Computed values

PBE predicts that CsAuBr3 (C2/m) (on the lattice of RbAuBr3) (remark: doubtful) has a theoretical smallest direct gap of 0.787 eV. Experiment gives unstrained CsAuBr3 (distorted perovskite, I4/mmm) an optical gap of 1.6 eV (optical reflectivity).

r2SCAN+rVV10 predicts that HMnO2 (Pmn2_1) (remark: not the ground state) has a net moment of 1.00 μB/atom.

r2SCAN predicts that Al2S3 (R-3) (on the lattice of Cr2S3) has a lowest optical phonon at the zone centre (negative if imaginary) of 174.6 cm⁻¹.

GW (G0W0@PBEsol) gives YScSi2O7 (C2) a theoretical smallest direct gap of 7.470 eV.

GFN1-xTB (tight binding) gives Bi3SbTe6 (R3m) (-2% biaxial strain in the (0001) plane) an energy relative to the unstrained cell of 4.500 meV/atom and a mean in-plane stress, positive in tension of -1.210 GPa.

PBEsol gives paraelectric LiNbO3 (R-3c) a lattice constant a of 5.177 Å, a lattice constant c of 13.64 Å, a density of 4.654 g/cm³ and a mean distance to the nearest neighbour of 1.966 Å. Experiment gives LiNbO3 (R-3c) a = 5.138, c = 13.499 Å (diffraction). Experiment gives LiNbO3 (ilmenite, R3c) a density of 4.628 g/cm³ (single crystal).

HSE06@PBE predicts that La3YO6 (P3m1) has a theoretical smallest direct gap of 5.933 eV.

GFN1-xTB (tight binding) predicts that In2PAs (P-4m2) (+3% uniaxial strain along [100]) has a volume of 27.5 Å³/atom.

GW (G0W0@PBE) predicts that B1 NaF has a theoretical smallest direct gap of 10.91 eV. Experimentally, it has a band gap of 11.5 eV (approximate value).

PBEsol gives zinc-blende SnC (F-43m) a bulk modulus of 135 GPa.

PBE+D3(BJ) gives HfVSe4 (P-3m1) (+2% biaxial strain in the (0001) plane) a density of states within about 0.4 eV of the Fermi level of 0.478 states/eV per atom, a spin polarisation near the Fermi level of 68.11 %, a largest spin moment on one atom of 1.291 μB, an energy relative to the unstrained cell of 6.010 meV/atom and a mean in-plane stress, positive in tension of 2.220 GPa.

PBE+D3(BJ) predicts that LiAlCl2Br2 (Cm) (remark: doubtful) has a hole mass (harmonic mean over directions) of 0.962 m_e.